Calculated properties

According to HSE, CuAgB2S4 [I-4] (+2.4% biaxial strain in the (100) plane, other dimensions held) has a computed bandgap of 3.03 eV.
According to r²SCAN, silver difluoride [P2_1/c] has a computed bandgap of 0.00 eV. Experimentally, AgF2 (alpha-AgF2, Pbca) has a band gap of 2.2 eV (ceramic, spectroscopic ellipsometry).
According to GGA-PBEsol, SrZrSi2O7 [C2] has a computed bandgap of 4.74 eV.
At the HSE12s level, AuCu [Pm-3m] shows a computed bandgap of 0.00 eV.